DFT results

compound & space group & case & method & remark & result & measured \\
\hline
CuNd2O4 & I4/mmm & ε_[001] = -0.75%, uniaxial & DFT (LDA) & - & electronic density of states near the Fermi level (within about 0.2 eV) 2.669 states/eV per atom; spin polarization near E$_F$ 97.26 %; largest local spin magnetic moment μ$_{spin}$ 2.700 μB; strain energy 0.564 meV per atom; uniaxial stress σ (positive in tension) -1.670 GPa & CuNd2O4 (I4/mmm): ordered moment 1.3 μB (for Nd, roughly, at 0.4 K, by neutron scattering, on a single crystal) \\
CrB-type CaSi & - & - & DFT-PBEsol & - & electronic density of states near the Fermi level (within about 0.2 eV) 0.466 states/eV per atom & - \\
AlFe & Pm-3m, cubic & - & DFT-PBEsol & - & electronic density of states near the Fermi level (within about 0.2 eV) 1.102 states/eV per atom; avg. Fermi velocity v$_F$ 3.066 10⁵ m/s; spin polarization near E$_F$ -75.17 %; largest local spin magnetic moment μ$_{spin}$ 0.749 μB & ordered moment 0 μB (for Fe) \\
Hf3Zr3C2N2 & Pm & - & DFT (LDA) & - & electronic density of states near the Fermi level (within about 0.2 eV) 0.607 states/eV per atom & - \\
MgPd & P4/mmm, tetragonal & - & DFT-PBEsol & - & electronic density of states near the Fermi level (within about 0.2 eV) 0.283 states/eV per atom; avg. Fermi velocity v$_F$ 8.328 10⁵ m/s; isotropic shear modulus μ (Hill approximation) 37.74 GPa; VRH Young's modulus 101.3 GPa; elastic tensor component C$_{11}$ 149.1 GPa; elastic tensor component C$_{12}$ 73.34 GPa & - \\
antiperovskite AlSc$_3$C & Pm-3m, cubic & - & AM05+SOC & - & electronic density of states near the Fermi level (within about 0.2 eV) 0.231 states/eV per atom & - \\
LiInO & P4/mmm, tetragonal & +4.5% biaxial strain in the (110) plane & DFT-PBEsol & - & electronic density of states near the Fermi level (within about 0.2 eV) 0.173 states/eV per atom; avg. Fermi velocity v$_F$ 6.714 10⁵ m/s; strain energy 21.73 meV per atom; average in-plane stress (σ$_{xx}$ + σ$_{yy}$)/2 (tensile > 0) 5.830 GPa & - \\
TiTaC$_2$ & R-3m, rhombohedral & +1.2% uniaxial strain along [1-100] & DFT-PBE & - & electronic density of states near the Fermi level (within about 0.2 eV) 0.302 states/eV per atom; avg. Fermi velocity v$_F$ 6.561 10⁵ m/s; strain energy 2.258 meV per atom; uniaxial stress σ (positive in tension) 5.798 GPa & - \\
InSnAg$_4$ & R3, rhombohedral & at 8 GPa & BLYP & - & electronic density of states near the Fermi level (within about 0.2 eV) 0.303 states/eV per atom & - \\
W$_2$N & I4$_1$/amd, tetragonal & - & PW91 & - & electronic density of states near the Fermi level (within about 0.2 eV) 0.563 states/eV per atom & - \\
Fe$_2$BiTiO$_6$ & R3, rhombohedral & +3% biaxial strain in the (0001) plane & DFT (r2SCAN) & doubtful: the average over energy may be far from the value at the Fermi level itself, and can even change the other way & electronic density of states near the Fermi level (within about 0.2 eV) 0.679 states/eV per atom; spin polarization near E$_F$ -20.66 % & - \\
CoPdOSe & R3m, rhombohedral & - & DFT-PBEsol & - & electronic density of states near the Fermi level (within about 0.2 eV) 0.708 states/eV per atom; avg. Fermi velocity v$_F$ 1.978 10⁵ m/s & - \\
VRbKF$_6$ & F-43m, cubic & - & DFT-PBEsol & - & electronic density of states near the Fermi level (within about 0.2 eV) 0.840 states/eV per atom; spin polarization near E$_F$ 100 %; largest local spin magnetic moment μ$_{spin}$ 0.951 μB & - \\
MoZrLi$_2$O$_4$ & P-6m2, hexagonal & - & r2SCAN+rVV10 & - & electronic density of states near the Fermi level (within about 0.2 eV) 0.614 states/eV per atom & - \\
InAuO$_2$ & P6$_3$/mmc, hexagonal & - & DFT-PBEsol & doubtful & electronic density of states near the Fermi level (within about 0.2 eV) 0.064 states/eV per atom & - \\
WTaCN & Pmm2, orthorhombic & - & DFT (r2SCAN) & - & electronic density of states near the Fermi level (within about 0.2 eV) 0.110 states/eV per atom & - \\
NaAgB2C2 & P-3m1 & - & DFT-PBEsol & - & electronic density of states near the Fermi level (within about 0.2 eV) 0.107 states/eV per atom & - \\
Hf$_4$CN$_3$ & Cmmm, orthorhombic & +1% biaxial strain in the (100) plane & TPSS & - & electronic density of states near the Fermi level (within about 0.2 eV) 0.251 states/eV per atom & - \\
PtNiSi2 & Pmn21 & -0.8% biaxial strain in the (100) plane & DFT-PBE & - & electronic density of states near the Fermi level (within about 0.2 eV) 0.278 states/eV per atom; strain energy 1.102 meV per atom; average in-plane stress (σ$_{xx}$ + σ$_{yy}$)/2 (tensile > 0) -1.769 GPa & - \\
PtRhO$_4$ & Cmmm, orthorhombic & -1.5% uniaxial strain along [010] & DFT-PBEsol & doubtful: the average over energy may be far from the value at the Fermi level itself, and can even change the other way & electronic density of states near the Fermi level (within about 0.2 eV) 0.654 states/eV per atom & - \\
Si2CGe & Pmn21 & -2.25% biaxial strain in the (001) plane, other dimensions held & DFT (LDA) & - & electronic density of states near the Fermi level (within about 0.2 eV) 0.132 states/eV per atom & - \\
HfCoNi2Si4 & Pm & at 20 GPa & DFT-PBEsol & - & electronic density of states near the Fermi level (within about 0.2 eV) 0.406 states/eV per atom & - \\
TaAs & P63/mmc & - & PW91 & - & electronic density of states near the Fermi level (within about 0.2 eV) 0.314 states/eV per atom; avg. Fermi velocity v$_F$ 3.474 10⁵ m/s & - \\
CoAuCuIn & F-43m & - & DFT (r2SCAN) & - & electronic density of states near the Fermi level (within about 0.2 eV) 0.447 states/eV per atom; avg. Fermi velocity v$_F$ 6.933 10⁵ m/s; spin polarization near E$_F$ -42.91 %; largest local spin magnetic moment μ$_{spin}$ 1.706 μB & - \\
cubic ZrN & - & +2% uniaxial strain along [110], other dimensions held & DFT-PBEsol & - & electronic density of states near the Fermi level (within about 0.2 eV) 0.331 states/eV per atom; avg. Fermi velocity v$_F$ 10.11 10⁵ m/s; strain energy 5.879 meV per atom; uniaxial stress σ (positive in tension) 8.653 GPa & - \\
TlCu$_2$Te$_2$ & I4/mmm, tetragonal & +0.5% biaxial strain in the (001) plane & DFT (LDA) & - & electronic density of states near the Fermi level (within about 0.2 eV) 0.356 states/eV per atom & - \\
A15 V$_3$Si & Pm-3n, cubic & on the lattice of V3Ge & MS2 & doubtful: the average over energy may be far from the value at the Fermi level itself, and can even change the other way & electronic density of states near the Fermi level (within about 0.2 eV) 1.514 states/eV per atom & - \\
Pd2NdAs2 & I4/mmm, #139 & - & DFT-PBE & - & electronic density of states near the Fermi level (within about 0.2 eV) 1.061 states/eV per atom; spin polarization near E$_F$ 63.75 %; largest local spin magnetic moment μ$_{spin}$ 3.110 μB & - \\
InCu$_2$Ag & Pm, monoclinic & - & TPSS & - & electronic density of states near the Fermi level (within about 0.2 eV) 0.321 states/eV per atom & - \\
Zn$_4$Te$_3$O & P-43m, cubic & - & MS2 & doubtful & electronic density of states near the Fermi level (within about 0.2 eV) 0.111 states/eV per atom & - \\
WGeSi & Cmcm & - & WC & doubtful & electronic density of states near the Fermi level (within about 0.2 eV) 0.161 states/eV per atom & - \\
PbB$_2$CGe & Ima2, orthorhombic & at 3 GPa & DFT-PBE & - & electronic density of states near the Fermi level (within about 0.2 eV) 0.166 states/eV per atom & - \\